HSE06+D3(BJ) run on Be2BiI [P3m1], (11-20) surface, 6.2 Å film (remark: doubtful: the cells may differ in a second way, such as a distortion that only some of them made, so their differences needn't come from the stated change) finished: theoretical energy gap = 0.6 eV
DFT (r2SCAN) run on rhombohedral tetraaluminium tricarbide finished: theoretical energy gap = 1.7 eV [expt.: band gap = 3.0 eV (approximate value)]
DFT-PBEsol run on Al1 Cu1 Ga1, (110)-oriented film, thickness ≈ 8 Å, In substituted for the outermost Al finished: theoretical energy gap = 0.0 eV
LDA (VWN) run on rhombohedral moly disulfide, two-dimensional crystal, layer count 3 finished: theoretical energy gap = 0.9 eV
DFT-PBE run on Au1 Sn1, (10-10)-oriented film, thickness ≈ 8 Å, Cu substituted for the outermost Sn finished: theoretical energy gap = 0.0 eV
DFT-PBEsol run on Cl4 H2 Mg3 [I4/mmm, #139], (100) facet, 14.6 Å thick finished: theoretical energy gap = 4.0 eV
DFT-PBEsol run on Ca2 Ge1 Si1 Sr2 [Pmn2_1, #31] finished: theoretical energy gap = 0.4 eV
DFT-PBE run on VAg3 [Pm-3m], (111) surface, 9.5 Å film finished: theoretical energy gap = 0.0 eV
hybrid DFT (HSE06) run on Ge1 Si5 [C2/m, #12] finished: theoretical energy gap = 0.9 eV
HSE06@PBE run on Ge4 Pb2 S7 Se1 Sn2 [Cm, #8] finished: theoretical energy gap = 1.5 eV
DFT (r2SCAN) run on rhombohedral Bi [R-3m], (0001) surface, 7.8 Å film finished: theoretical energy gap = 0.0 eV [expt.: bulk Bi (R-3m): smallest direct gap = 0.01 eV (0 K, L-point gap of a semimetal, indirect band overlap)]
revPBE+D3(BJ) run on In3 Lu1 [Pm-3m, #221] finished: theoretical energy gap = 0.0 eV [expt.: band gap = 0 eV (AuCu3 type, a metal, no gap)]
DFT-PBE run on Ag4 Br1 Cl4 Cs2 I1 [Pm, #6] finished: theoretical energy gap = 2.2 eV
MS2 run on Hf1 O8 Si2 Sn1 [I-4m2, #119] finished: theoretical energy gap = 3.4 eV
DFT-PBE run on PtSi, (010) film, about 7 Å thick, with Ti for the outermost Pt finished: theoretical energy gap = 0.0 eV
PBE0 run on Hg3 S2 Se1 [Cm, #8] finished: theoretical energy gap = 0.8 eV
HSE06@PBE run on Al1 B1 Ga1 P3 [Imm2, #44], (010) facet, 7.2 Å thick finished: theoretical energy gap = 1.0 eV
HSEsol run on WS2, sheet finished: theoretical energy gap = 2.5 eV
GLLB-SC run on SnSSe [Pm], sheet, 2 layers finished: theoretical energy gap = 1.6 eV [expt.: SnSSe (alloy, P-3m1): band gap = 1.59 eV (nanostructure, diffuse reflectance)]
HSE06@PBE run on N2 Na3 O6 P1 [Imm2, #44], (010) facet, 5.2 Å thick finished: theoretical energy gap = 4.4 eV
HSE06@PBE run on C1 Ca1 F1 K1 O3 [P-6m2, #187], (11-20) facet, 5.2 Å thick finished: theoretical energy gap = 5.5 eV
HSE06@PBE run on alpha-cristobalite germanium(IV) oxide, (001) facet, 9.1 Å thick finished: theoretical energy gap = 3.9 eV [expt.: bulk GeO2 (rutile, P42/mnm): band gap = 4.68 eV (10 K, optical absorption)]
hybrid DFT (HSE06) run on In1 O7 Sc1 Si2 [C2, #5] finished: theoretical energy gap = 5.5 eV
PW91 run on Hf1 Pt1 Si1 [F-43m, #216], (110) facet, 8.6 Å thick (remark: doubtful: the gap is so narrow that the bands may be crossed or inverted) finished: theoretical energy gap = 0.1 eV
DFT (r2SCAN) run on IrCoSi2 [P21] finished: theoretical energy gap = 0.0 eV
DFT-PBE run on Al2 Ru1 [I4/mmm, #139], (100) facet, 6.3 Å thick finished: theoretical energy gap = 0.0 eV [expt.: bulk Al2 Ru1 (Fddd): band gap = 0.3 eV (polycrystal, 95% dense, Arrhenius fit of resistivity above 500 K)]
DFT (r2SCAN) run on Al5InSb6 [P31m] finished: theoretical energy gap = 1.2 eV
PBE0@PBE run on beta-trisilicon tetranitride, (0001) facet, 5.9 Å thick finished: theoretical energy gap = 4.4 eV [expt.: bulk Si3N4 (amorphous): band gap = 5.0 eV (approximate value)]
DFT (r2SCAN) run on Al2 Cu1 Ni1 [P4/mmm, #123], (110) facet, 8.2 Å thick finished: theoretical energy gap = 0.0 eV
HSEsol run on chalcopyrite copper thiogallate [I-42d, #122] finished: theoretical energy gap = 1.9 eV [expt.: band gap = 2.33 eV]
DFT (LDA) run on Bi3 Sb1 Se3 Te3 [Cm, #8], two-dimensional crystal, 1 ML finished: theoretical energy gap = 0.8 eV
PBE+D3(BJ) run on Bi4Sb4SeS5Te6 [Pm] finished: theoretical energy gap = 0.4 eV